Simulation summary

Q: What does r2SCAN give for In2AgCu (space group Amm2, #38)?
A: The field gradient Vzz (Cu) is 2.77 ×10²¹ V/m², the field gradient's asymmetry (Cu) is 0.14, the quadrupole coupling size (Cu) is 14.8 MHz, the highest NQR line (Cu) is 7.41 MHz, the field gradient Vzz (Ag) is 6.80 ×10²¹ V/m² and the field gradient's asymmetry (Ag) is 0.02.

Task: estimate the r2SCAN+rVV10 result for ZnCaBaP2 (space group Cmc21, #36).
Answer: electron mass (along c) 0.34 m_e, electron mass (along a) 0.36 m_e and electron mass (along b) 4.0 m_e

Q: What does HSE06 give for RbK3Te2O6 (space group P321, #150)?
A: The calculated least direct gap is 4.87 eV, the calculated band gap with spin-orbit coupling is 4.64 eV and the calculated least direct gap with spin-orbit coupling is 4.86 eV.

Task: estimate the r2SCAN result for PdNi3TiZr2As4 (space group Pm, #6).
Answer: field gradient Vzz (Ti) -1.81 ×10²¹ V/m², field gradient's asymmetry (Ti) 0.13, quadrupole coupling size (Ti) 10.8 MHz and highest NQR line (Ti) 2.31 MHz

Task: estimate the r2SCAN result for GaAg2Sc (space group P63/mmc, #194).
Answer: shear modulus 38.5 GPa, Young's modulus 102 GPa, Poisson ratio 0.33, density 7.40 g/cm³, hydrostatic bulk modulus 97.8 GPa and universal anisotropy index 0.28

Q: What does r2SCAN give for Al4Pt3RuY2 (space group P-4m2, #115)?
A: The states at Fermi level with spin-orbit coupling is 0.46 per eV per atom and the cohesive energy with spin-orbit coupling is 5.49 eV/atom.

Q: What does r2SCAN+SOC give for RuMnV2 (space group Fm-3m, #225)?
A: The orbital moments (spins along a, V) is -0.021 μB, the orbital moments (spins along a, Mn) is 0.009 μB and the orbital moments (spins along a, Ru) is 0.027 μB.

Q: What does r2SCAN give for IrNi2Sc (space group P4/mmm, #123)?
A: The mean Bader charge (Sc) is 1.56 e, the mean Bader charge (Ni) is -0.23 e and the mean Bader charge (Ir) is -1.10 e.

Task: estimate the r2SCAN result for MnMo2V3 (space group Cmmm, #65).
Answer: electrons per atom (filled shells, V 3d) 3.9, band centre from the Fermi level (filled shells, V 3d) -1.80 eV, electrons per atom (filled shells, Mo 4d) 5.4, band centre from the Fermi level (filled shells, Mo 4d) -2.31 eV, electrons per atom (filled shells, Mn 3d) 5.7 and band centre from the Fermi level (filled shells, Mn 3d) -2.40 eV

Task: estimate the r2SCAN+rVV10 result for SmSrNaCl6 (space group P-31c, #163) (remark: 4f levels left out).
Answer: energy above hull 55 meV/atom and density 3.02 g/cm³

Task: estimate the r2SCAN+U result for WTl3F7 (space group R3m, #160).
Answer: elastic constant (C11) 51.6 GPa, elastic constant (C12) 25.5 GPa, elastic constant (C13) 18.4 GPa, elastic constant (C33) 60.2 GPa, elastic constant (C44) 4.0 GPa and elastic constant (C14) 2.6 GPa

Q: What does r2SCAN shifted to the HSE06 gap give for AgAsSeO6 (space group P312, #149)?
A: The refractive index at 589 nm (across c) is 2.09 and the refractive index at 589 nm (along c) is 2.04.

Q: What does r2SCAN give for ReMg2KN4 (space group Pmn21, #31)?
A: The nearest neighbours (Re–N) is 1.80 Å, the nearest neighbours (Mg–N) is 2.08 Å and the nearest neighbours (K–N) is 2.57 Å.

Task: estimate the HSE06 result for AgTeF6 (space group P-31c, #163).
Answer: calculated band gap with spin-orbit coupling 0.00 eV

Task: estimate the HSE06 result for NiZnP4O12 (space group C2/c, #15).
Answer: calculated band gap 6.14 eV

Q: What does r2SCAN give for Sn2RhCa2 (space group C2/m, #12)?
A: The interband ε2 (0.5 eV) is 29, the interband ε2 (0.75 eV) is 23, the interband ε2 (1 eV) is 20, the interband ε2 (1.25 eV) is 17, the interband ε2 (1.5 eV) is 17 and the interband ε2 (2 eV) is 13.

Task: estimate the r2SCAN+U result for CaCrP2O8 (space group P-3, #147).
Answer: mean Bader basin volume (Ca) 12.8 Å³, mean Bader basin volume (Cr) 6.6 Å³, mean Bader basin volume (P) 2.8 Å³ and mean Bader basin volume (O) 13.9 Å³

Task: estimate the r2SCAN result for Mg2In6Ga (space group C2/m).
Answer: nearest neighbours (Mg–Ga) 3.09 Å and nearest neighbours (In–In) 3.12 Å

Q: What does r2SCAN give for In2Mg2CaSr (space group P-3m1, #164)?
A: The interband ε2 (0.5 eV) is 37, the interband ε2 (0.75 eV) is 43, the interband ε2 (1 eV) is 25, the interband ε2 (1.25 eV) is 24, the interband ε2 (1.5 eV) is 21 and the interband ε2 (2 eV) is 17.

Q: What does r2SCAN give for Ag3Sc(PO4)2 (space group C2/m)?
A: The field gradient Vzz (Sc) is 1.63 ×10²¹ V/m², the field gradient's asymmetry (Sc) is 0.82, the quadrupole coupling size (Sc) is 8.67 MHz, the highest NQR line (Sc) is 1.72 MHz, the field gradient Vzz (P) is -0.82 ×10²¹ V/m² and the field gradient's asymmetry (P) is 0.26.

Task: estimate the r2SCAN result for Zn2Tb (space group Imma, #74).
Answer: volume 19.8 Å³ per atom
Measurements on Zn2Tb (Imma) find a volume of 20.15 Å³/atom (diffraction).

Q: What does r2SCAN give for CaAu2Sb (space group Fm-3m)?
A: The colour CIELAB (L*) is 83, the colour CIELAB (a*) is 7, the colour CIELAB (b*) is 7 and the colour CIELAB (C*) is 10.

Q: What does r2SCAN+U shifted to the HSE06 gap give for Mn3O5B (space group Pbam, #55)?
A: The refractive index at 589 nm (along a) is 3.05, the refractive index at 589 nm (along b) is 2.44 and the refractive index at 589 nm (along c) is 3.99.

Task: estimate the r2SCAN+rVV10 result for UHCl6 (space group P-1).
Answer: distance to the next valence band of its spin 0.89 eV and distance to the valence top of the other spin 0.93 eV

Task: estimate the r2SCAN+rVV10 result for LaSr3Te4 (space group Cmmm, #65).
Answer: plasma frequency 2.84 eV, rms Fermi velocity 6.05 ×10⁵ m/s, resistivity times mean free path 37.2 ×10⁻¹⁶ Ω m², lowest plasma frequency 2.67 eV, highest plasma frequency 2.99 eV and resistivity times mean free path along best axis 34.3 ×10⁻¹⁶ Ω m²

Q: What does r2SCAN give for half-Heusler NiZrSb?
A: The shear modulus is 60.7 GPa, the Young's modulus is 158 GPa, the Poisson ratio is 0.30, the density is 7.90 g/cm³, the hydrostatic bulk modulus is 133 GPa and the universal anisotropy index is 0.23.

Task: estimate the r2SCAN+U result for RbCaUI6 (space group P-31c).
Answer: mean Bader basin volume (Rb) 31.9 Å³, mean Bader basin volume (Ca) 14.8 Å³, mean Bader basin volume (U) 24.5 Å³ and mean Bader basin volume (I) 58.3 Å³

Task: estimate the r2SCAN result for Mo4AlS8 (space group R3m, #160).
Answer: bulk modulus 98 GPa

Task: estimate the r2SCAN result for Mn4GeS8 (space group F222, #22).
Answer: shear modulus 19.2 GPa, Young's modulus 46.2 GPa, Poisson ratio 0.20, density 3.47 g/cm³, hydrostatic bulk modulus 16.4 GPa and universal anisotropy index 3.6

Q: What does r2SCAN give for PdIrSc2 (space group Fm-3m, #225)?
A: The states at the Fermi level is 0.47 per eV per atom.

Q: What does r2SCAN give for Ni2Sc3B2N3 (space group I4/mmm)?
A: The absorption of a small sphere in water (400 to 700 nm) is 13 μm²/μm³ and the absorption of a small sphere in water (700 to 1350 nm) is 14 μm²/μm³.

Task: estimate the r2SCAN result for CdPu4O12 (space group C2/m).
Answer: energy of formation -2.58 eV per atom